Simulation summary

Within r2SCAN, Re3BeAlSi4 (#8) is found to have a mean atomic volume of 12.7 Å^3/atom.

Ba2SnBrF5 (#99) was studied in r2SCAN, where its mean atomic volume equals 20.1 Å^3/atom.

Within r2SCAN, SrTeO3 (#160) is found to have a mean atomic volume of 18.3 Å^3/atom. When SrTeO3 (C2) is measured, the volume is 17.89 Å³/atom (295 K, diffraction).

Within PBEsol, LiZr3P4 (#139) is found to have a mean atomic volume of 17.8 Å^3/atom.

SrCaLaH7 (#156) was studied in r2SCAN, where its mean atomic volume equals 13.4 Å^3/atom.

Sc2OsIr (#225) was studied in r2SCAN, where its mean atomic volume equals 16.4 Å^3/atom.

SrPb2I6 (#150) was studied in r2SCAN+rVV10, where its mean atomic volume equals 38.3 Å^3/atom.

In3BS3 (#11) was studied in r2SCAN, where its mean atomic volume equals 26.9 Å^3/atom.

Ga2PHSe (#164) was studied in rev-vdW-DF2, where its mean atomic volume equals 20.9 Å^3/atom.

Ti3Tc3BP2 (#189) was studied in r2SCAN, where its mean atomic volume equals 12.9 Å^3/atom.

Within r2SCAN, ordered Hf0.4Zr0.6Si (#63) is found to have a mean atomic volume of 17.3 Å^3/atom.

Sc2SeS2 (#71) was studied in r2SCAN, where its mean atomic volume equals 22.8 Å^3/atom.

HfZrCl2 (R3m) was studied in r2SCAN+rVV10, where its mean atomic volume equals 22.1 Å^3/atom.

Within HSE06+D3, LiYSnBr6 (#149) is found to have a mean atomic volume of 29.8 Å^3/atom.

CuNbCl6 (#1) was studied in r2SCAN+D4, where its mean atomic volume equals 24.0 Å^3/atom.

LiAlF4 (#66) was studied in PBE0, where its mean atomic volume equals 12.0 Å^3/atom.

Within r2SCAN+rVV10, CsCl3 (#62) is found to have a mean atomic volume of 32.6 Å^3/atom.

Cs2(ClO4)I (I-42m) was studied in r2SCAN, where its mean atomic volume equals 28.1 Å^3/atom.

HgZn3Se4 (I-42m) was studied in r2SCAN, where its mean atomic volume equals 24.2 Å^3/atom.

KNaTe (#62) was studied in r2SCAN+rVV10, where its mean atomic volume equals 33.2 Å^3/atom. In experiments on it, the volume is 33.78 Å³/atom (diffraction).

LiCuSn2 (#164) was studied in r2SCAN, where its mean atomic volume equals 21.2 Å^3/atom.

Within r2SCAN, ZnHfF6 (#14) is found to have a mean atomic volume of 14.9 Å^3/atom.

K2Hf(BO3)2 (P-3) was studied in r2SCAN, where its mean atomic volume equals 13.8 Å^3/atom.

CsW4S8 (#2) was studied in r2SCAN, where its mean atomic volume equals 25.2 Å^3/atom.

Ni3Si7P10 (#5) was studied in r2SCAN, where its mean atomic volume equals 17.3 Å^3/atom.

Within HSE06, ilmenite-type LiAsO3 is found to have a mean atomic volume of 9.5 Å^3/atom. When it is measured, the volume is 9.48 Å³/atom (diffraction).

HfTiSe2S4 (Pm) was studied in r2SCAN+D4, where its mean atomic volume equals 20.7 Å^3/atom.

Within r2SCAN+D4, Ga2IBr (Cm) is found to have a mean atomic volume of 34.6 Å^3/atom.

Within r2SCAN, BaPbAlNbO6 (F-43m) is found to have a mean atomic volume of 12.4 Å^3/atom.

B2 YRh was studied in r2SCAN, where its mean atomic volume equals 19.9 Å^3/atom. Measurements on YRh (Pm-3m) find a volume of 19.77 Å³/atom (diffraction).

HfNb4C3N2 (#166) was studied in r2SCAN, where its mean atomic volume equals 11.3 Å^3/atom.

Within r2SCAN, Na3AlF6 (P21/c) is found to have a mean atomic volume of 11.5 Å^3/atom. In the lab, it shows a volume of 11.74 Å³/atom (diffraction).